Calculated properties

- trigonal In19Se18 in P-3m1: r2SCAN+rVV10 energy of formation -0.58 eV/atom
- tetragonal Co2FeAl in P4/mmm: r2SCAN meta-GGA net moment 1.29 μB/atom; vs experiment: Co2FeAl (L2_1, Fm-3m): saturation moment per atom = 1.32 μB (4 K)
- triclinic SmAg7Mn7InF48 in P1: r2SCAN+U volume 13.2 Å³/atom
- hexagonal Ti5Si3C in P6_3/mcm: r2SCAN meta-GGA bulk modulus 161 GPa
- orthorhombic Li2BiTaO6 in P222_1: r2SCAN+rVV10 density 7.14 g/cm³, cohesive energy 5.23 eV/atom
- monoclinic Rb2BaSiO4 in C2/m, (001)-oriented surface: DFT-LDA surface energy 0.57 J/m2
- cubic CaYNi4 in F-43m: r2SCAN meta-GGA energy of formation -0.24 eV/atom
- orthorhombic Ba2Au2Ge in Cmcm, (010)-oriented surface: r2SCAN meta-GGA surface energy 0.28 J/m2
- monoclinic indium disilicate (In2Si2O7) in C2/m, neutral V_O: HSE06 hybrid DFT change of the net moment by a vacancy 0.00 μB
- monoclinic KCa2LaFe2O6(TeO3) in P2_1: r2SCAN meta-GGA shear modulus 26 GPa, Young's modulus 66 GPa
- HgSe in C2/c: r2SCAN+rVV10 bulk modulus 23 GPa; vs experiment: HgSe (F-43m): bulk modulus = 51.66 GPa (ultrasonic elastic constants)
- tetragonal LiAl2SbTe2 in I-4m2, (001)-oriented surface: r2SCAN+rVV10 ionization energy 4.01 eV
- orthorhombic tellurium trioxide (TeO3) in Pnma: r2SCAN+rVV10 volume 11.6 Å³/atom; vs experiment: TeO3 (R-3c): volume = 11.27 Å³/atom (diffraction)
- monoclinic Ni21B20 in C2/m, (001)-oriented surface: r2SCAN meta-GGA (remark: on the second side of (001), next to Ni) barrier to splitting gaseous CH4 in r2SCAN 0.36 eV, barrier to splitting adsorbed CH4 in r2SCAN 0.81 eV, transition-state energy for splitting CH4 in r2SCAN 0.36 eV, energy of CH4's fragments side by side in r2SCAN -0.07 eV
- triclinic Ni5Rh2O8 in P-1: r2SCAN+U bulk modulus 186 GPa
- Rb4Y2CdHfO8 in C2/m: r2SCAN+rVV10 bulk modulus 94 GPa
- monoclinic Cs2NiTe3 in P2_1/m: r2SCAN+rVV10 shear modulus 6 GPa, Young's modulus 16 GPa
- Ti11IrO24 in C2: r2SCAN+U calculated band gap 0.72 eV
- rhombohedral CaCeAlGeO6 in R3: the Hubbard-I limit (on PBEsol, with multiplets scaled to measurement) f ion's valence in the Hubbard-I limit 3, energy to bring an electron from the filled bands into the f shell, in the Hubbard-I limit 6.7 eV
- tetragonal CsNa2Ba2H7 in I4/mmm: HSEsol volume 18.3 Å³/atom
- monoclinic magnesium pyroarsenate (Mg2As2O7) in P2_1/c: DFT-LDA shear modulus 61 GPa, Young's modulus 153 GPa
- KLaF4 in I41/amd: r2SCAN meta-GGA volume 17.0 Å³/atom
- Heusler Ni2HfGa, (110)-oriented surface: r2SCAN meta-GGA adsorption energy of H by r2SCAN -0.86 eV, adsorption energy of NH2 by r2SCAN -1.16 eV, adsorption energy of H less that of NH2 by r2SCAN 0.31 eV
- orthorhombic Hf2Ta3Si4 in Pnma: r2SCAN meta-GGA bulk modulus 195 GPa
- orthorhombic In8Ga3N11 in Cmc2_1: DD-RSH-CAM with spin-orbit coupling calculated excess of the least direct gap over the band gap by DD-RSH-CAM 0.00 eV
- tetragonal TiAl2Si in I4/mmm: r2SCAN meta-GGA energy of formation -0.41 eV/atom
- triclinic BaCa7Nb8F48 in P1: r2SCAN meta-GGA (remark: the magnetic order is undecided) net moment 0.12 μB/atom
- trigonal Ge3Se2S in P3m1: r2SCAN+rVV10 static permittivity that screens a point charge 54.3
- monoclinic Ir2SbAsS2 in P2_1: HSE06 hybrid DFT calculated band gap 1.79 eV
- monoclinic Be2SiCN4 in Pc: HSE06 hybrid DFT calculated band gap 5.88 eV
- Sc2ZrGe3 in Cmcm, (010) surface: r2SCAN meta-GGA surface energy 1.21 J/m2
- orthorhombic Ni3Ge2 in Pnma: r2SCAN meta-GGA density 8.54 g/cm³, energy above competing phases -2 meV/atom, cohesive energy 4.61 eV/atom, states at Fermi level 0.56 per eV per atom